When rorisite (CaFCl) (P4/nmm) (at 2.5 GPa) is calculated with DFT-PBEsol, the cell volume per atom is 16 Å³/atom. Experimentally, CaFCl (P4/nmm) at ambient pressure has a volume of 17.23 Å³/atom (diffraction).

We ran DFT-PBEsol on CoVS₄ (Cmmm, #65) and found that its DOS within ~0.2 eV of EF is 0.627 states/eV per atom.

When TiNbRu4Al2 (R-3m) (+1% biaxial strain in the (0001) plane) is calculated with DFT-PBE, the calculated VBM–CBM gap is 0.0 eV.

We ran PET-OMat-S (machine-learned potential) on Sc₂NiFeO₆ (R3, #146) and found that its C44 is 53.52 GPa.

When Cd2PtZn (P4/mmm) is calculated with DFT-PBE, the DOS within ~0.2 eV of EF is 0.361 states/eV per atom and the average electron speed at the Fermi level is 9.201 10⁵ m/s.

When a nanosheet of HfZrSn₂Se₈ (uniaxially strained in-plane by -2.4%, normal to a shortest lattice vector) is calculated with HSE03 (remark: doubtful: the step to a band edge, which was taken from another method's bands, may not hold here), the calculated VBM–CBM gap is 0.0 eV.

When Rb₃YV₂O₈ (P3̄m1, #164) is calculated with PBE+U, the magnetization M is 0.0 μB per atom.

We ran DFT-PBEsol on LaPtSb (F4̄3m, #216) (lattice fixed to that of HoPtSb) and found that its mean nearest-neighbour (NN) spacing is 2.829 angstrom and its mean distance between the lanthanum site and the 4 closest atoms is 2.829 angstrom.

When ScSe (P-3m1) (+1% biaxial strain in the (0001) plane) is calculated with PBE+D3(BJ), the DOS within ~0.4 eV of EF is 0.464 states/eV per atom, the strain energy is 1.535 meV/atom and the mean biaxial stress (tension positive) is 1.157 GPa.

We ran rev-vdW-DF2 on Sc3InN4 (P21/m) and found that its calculated VBM–CBM gap is 0.8 eV.

When Zn₄Se₂STe (Pm, #6) is calculated with DFT-PBEsol, the unit cell dimension a is 6.938 angstrom, the b lattice parameter is 4.015 angstrom, the c-axis lattice parameter is 6.942 angstrom, the density ρ is 5.270 g cm⁻³, the mean nearest-neighbour (NN) spacing is 2.408 angstrom and the cell angle beta (conventional cell) is 109.3 °.

We ran MACE-MPA-0 (machine-learned potential) on GeSi₂O₆ (C222, #21) (under 3 GPa pressure) and found that its cell volume per atom is 14 Å³/atom.

When InGa₂P₃ (P3m1, #156) ([0001] axis strained by -3%, remaining dimensions unchanged) is calculated with HSE06@PBE, the calculated VBM–CBM gap is 1.8 eV.

When NbMoRuCo (Pmmm) (+1% biaxial strain in the (100) plane) is calculated with DFT (LDA), the DOS within ~0.2 eV of EF is 1.022 states/eV per atom, the average electron speed at the Fermi level is 4.616 10⁵ m/s, the strain energy is 2.386 meV/atom and the mean biaxial stress (tension positive) is 2.851 GPa.

When Al₂NP (P4̄m2, #115) is calculated with DFT-r2SCAN, the cell volume per atom is 15 Å³/atom.

We ran GFN1-xTB (tight binding) on SnGeBi₄Se₈ (C2/m, #12) and found that its cell volume per atom is 24 Å³/atom.

We ran DFT-PBEsol on LuRu₃B₂ (P6/mmm, #191) (under biaxial strain of +1.5% in the (0001) plane) and found that its DOS within ~0.2 eV of EF is 0.624 states/eV per atom, its strain energy is 7.518 meV/atom and its mean biaxial stress (tension positive) is 6.682 GPa.

When AlBAs₂ (R3m, #160) is calculated with DFT-HSE06, the calculated lowest direct bandgap is 1.353 eV.

We ran revPBE on MgZnO₂ (P3m1, #156) and found that its me* is 0.25 m_0.

We ran DFT-r2SCAN on a nanosheet of VSnS₄ (in-plane strain: +2%, biaxial) and found that its WF is 6.4 eV.

When CuInW₂O₈ (C2/c, #15) is calculated with DFT-PBEsol (remark: doubtful), the distance from copper to the closest atom in its first coordination shell is 2.039 angstrom.

When Sr₂TiPbO₆ (Amm2, #38) (under 3 GPa pressure) is calculated with HSEsol, the calculated VBM–CBM gap is 2.1 eV.

We ran PBE+U on K4CoGe2O7 (P-1) and found that its magnetization M is 0.2 μB per atom.

We ran DFT-PBE on ScGa₂AlO₆ (R3̄, #148) (R3̄ ordered phase, 100% dissimilar pairs) and found that its bulk elastic modulus is 194 GPa.

When RuAg (R3̄m, #166) is calculated with DFT (LDA) (remark: doubtful), the cell volume per atom is 15 Å³/atom.

We ran GFN1-xTB (tight binding) on GaAlP₂ (P3m1, #156) (under 8 GPa pressure) and found that its lowest Γ-point phonon frequency excluding acoustic modes (imaginary reported as negative) is 58.74 cm^-1.

When ScN (P6₃mc, #186) (lattice fixed to that of InN) is calculated with DFT-PBEsol (remark: without LO-TO splitting), the highest-frequency Γ mode without LO–TO splitting is 523 cm^-1. In experiments on ScN (Fm-3m), the highest zone-centre phonon is 340.7 cm⁻¹ (film, spectroscopic ellipsometry).

When Pb₃ZnS₄ (R3̄m, #166) is calculated with SCAN (remark: doubtful: it includes the strain energy of another functional's geometry), the formation energy is -0.6 eV atom⁻¹.

When TaNb₃P₄ (C2/m, #12) is calculated with PET-OMat-S (machine-learned potential), the formation energy is -0.6 eV atom⁻¹.

We ran DFT-PBEsol on YGa₂AlN₄ (Pm, #6) and found that its harmonic mean of the directional hole effective masses is 2.117 m_0.

We ran DFT-PBE on CaFe₂In₃Al₆ (P6/mmm, #191) and found that its unit cell dimension a is 8.559 angstrom and its c-axis lattice parameter is 3.841 angstrom.

We ran TPSS on ZnSiN2 (R-3m) and found that its cell volume per atom is 9 Å³/atom.